First-principles data

| Crystal | Symmetry | System | Functional | Remark | Volume per atom [Å^3/atom] | observed |
|---|---|---|---|---|---|---|
| FeIr3 | Cmcm, #63 | -1% (001) biaxial strain | PBEsol | - | 13.2 | - |
| CoH6NaPb | Cm, #8 | - | MACE-MPA-0 (machine-learned potential) | doubtful: it relaxed to a cell whose proportions differ from the given one's by over 8% | 12.6 | - |
| Ge2PbSi5 | Pmm2, #25 | - | GFN1-xTB (tight binding) | - | 24.7 | - |
| In2Ni5 | Cccm, #66 | +1.5% (001) biaxial strain | r²SCAN+rVV10 | - | 13.3 | - |
| BiNiO3 | Imma, #74 | - | r2SCAN | - | 11.2 | - |
| HI2Lu | P6_3/mmc, #194 | - | r²SCAN+D3(BJ) | - | 25.5 | - |
| Al3Ga2Lu3Ni | P-62m, #189 | - | PET-OMat-S (machine-learned potential) | - | 18.6 | - |
| In6S7 | P2_1/m, #11 | uniaxial [010] strain of -1.6% | PBEsol | - | 22.4 | unstrained In6S7 (P21/m): volume 22.86 Å³/atom (diffraction) |
| TaSe2 | R-3m | +2.4% uniaxial strain along [1-100] | vdW-DF2 | - | 26.1 | unstrained TaSe2 (P63/mmc): volume 21.75 Å³/atom (diffraction) |
| Bi2InSe4 | R-3m, #166 | - | r²SCAN+rVV10 | - | 27.7 | - |
| Co3Nb4 | P6/mmm, #191 | - | SOGGA | - | 14.0 | - |
| CoNi3Pt4 | C2/m, #12 | - | EAM (force field) | - | 12.7 | - |